Compound	Space group	Case	Method	Remark	Calculated E_gap [eV]	observed
lanthanum scandate	No. 156	-	RPBE	-	3.6	LaScO3 (Pnma): band gap 6.0 eV (onset of optical conductivity)
Na2SnMoO6	No. 148	-	DFT-PBE	-	2.3	-
3C-elemental silver	-	at 9 GPa	DFT (LDA)	-	0.0	Ag (Fm-3m) at ambient pressure: band gap 0 eV (a metal, no gap)
GeSiC2	No. 156	biaxially strained by +3.6% in the (11-20) plane, cell otherwise fixed	DFT-PBEsol	-	1.8	-
MnNi2Co	No. 156	-	DFT-PBEsol	-	0.0	-
Th2MnN3	No. 12	-	TPSS	-	0.0	-
ScAl7N8	Cm	+1.5% shear strain between [100] and [001]	DFT-PBEsol	-	3.9	-
Sr2ZrPbO6	No. 123	-	HSE06@PBE	-	3.2	-
monoclinic aluminium niobate	No. 12	uniaxial strain ∥ [100]: +0.5%	HSE06@PBE	-	5.6	-
HgZnSeTe	P3m1	on the lattice of CdZnSeTe	DFT (r2SCAN)	-	0.2	-
CuAu-ordered InGaP2	P-4m2	-	hybrid DFT (HSE06)	-	1.8	Ga0.5In0.5P (alloy, F-43m): band gap 1.98 eV
HgAgO	F-43m	-	DFT-PBEsol	-	0.0	-
Y2TaNbO8	No. 3	-	hybrid DFT (HSE06)	-	5.1	-
tin monoselenide	-	sheet, +1.5% equibiaxial in-plane strain	HSE06@PBE	-	1.3	-
GeSiO4	Cmmm	-2.4% uniaxial strain along [100]	DFT-PBEsol	-	3.2	-
NbRu2Mo	No. 99	-	PW91	-	0.0	-
wurtzite indium(III) arsenide	-	under biaxial strain of -3% in the (0001) plane	hybrid DFT (HSE06)	-	0.5	InAs (wurtzite, P63mc): band gap 0.44 eV (nanostructure, 300 K, polarized photocurrent spectroscopy)
Pb2TiSnO6	I4mm	+1% uniaxial strain along [100]	DFT-PBEsol	-	2.4	-
tantala	No. 139	-	DFT-PBE	-	1.7	Ta2O5 (phase not stated): band gap 4.0 eV (n-type)
cubic strontium fluoride	No. 225	under biaxial strain of +1.2% in the (110) plane	DFT-PBEsol	-	6.8	-
Na5AgTe3	No. 189	-	DFT (LDA)	-	0.5	-
LaGa2	No. 191	biaxially strained by +1% in the (0001) plane, cell otherwise fixed	DFT (r2SCAN)	-	0.0	unstrained LaGa2 (P6/mmm): band gap 0 eV (a metal, no gap)
strontium hydride fluoride	No. 216	biaxially strained by +1.5% in the (001) plane, cell otherwise fixed	GW (G0W0@PBE)	-	7.4	-
CdCoF4	Cmmm	spins alternating (110) planes	HSE03	doubtful: the run may have ended in a false, metastable or unconverged electronic or spin state	3.2	-
alpha-silver orthovanadate	-	under biaxial strain of -1.5% in the (001) plane	DFT (r2SCAN)	-	1.2	-
cubic BaZrO3	Pm-3m	started as Pm-3m	HSE06@PBE	-	5.0	band gap 5.3 eV (cubic perovskite)
14H-silicon carbide	No. 156	-	DFT-PBE	-	1.8	SiC (hexagonal, P63mc): band gap 2.86 eV (single crystal)
B20 nickel monosilicide	-	+2% [001] uniaxial strain, lateral dimensions fixed	DFT-PBE	-	0.0	unstrained NiSi (Pnma): band gap 0 eV (a metal, no gap)
α-gallium orthophosphate	No. 152	-	rSCAN	-	5.0	band gap 7.1 eV
cubic perovskite strontium stannate	-	same cell size and shape as BaSnO3	GW (G0W0@PBE)	-	2.2	SrSnO3 (Pnma): optical gap 3.88 eV (298 K, direct allowed transition, undoped, UV-visible absorption)
silicon dioxide	No. 46	+2% [100] uniaxial strain, lateral dimensions fixed	HSE06@PBE	-	7.4	unstrained SiO2 (phase not stated): band gap 9.0 eV (300 K)
Sr3HfMn2O9	P4mm	-2.25% biaxial strain in the (001) plane, other dimensions held	DFT-PBEsol	-	0.0	-